Simulation summary

YInGa4Al2N8 (space group Cm) by MACE-MPA-0+D3(BJ) (machine-learned potential) -> compression modulus 160 GPa
GaAlPSb (11-20) surface (space group R3m), 8.2 Å thick layer by LDA -> electron affinity 4.26 eV
tetragonal CsO2 (space group I4/mmm), Rb substituting for Cs, 1 in 8 by LDA (remark: doubtful: it includes the strain energy of another functional's geometry) -> substitutional energy 0.11 eV
MgGeN2 (space group P3m1) by PBE0@PBE -> computed Eg 2.14 eV [experimental value: MgGeN2 (Pna21): band gap = 4.28 eV (film, optical transmittance)]
GaAl2NAs2 (100) surface (space group Imm2), 3.8 Å thick layer by PBE -> average nearest-neighbor distance 2.036 angstrom, distance between the top and bottom atomic planes of the slab 2.946 angstrom, shortest interatomic distance 1.830 angstrom
SrPtGe3 (space group I4mm) by PBEsol -> DOS within ~0.4 eV of EF 0.321 states/eV per atom
MoSSe, P(S) center in a sheet, at an equibiaxial in-plane strain of +1%, 1 of every 12 replaced by HSE06 (remark: doubtful) -> VBM depth below vacuum 5.73 eV
TaRu2Al (space group P4/mmm), Ge(Al) center, 25% Ge doping by LDA (remark: doubtful) -> DOS within ~0.4 eV of EF 0.430 states/eV per atom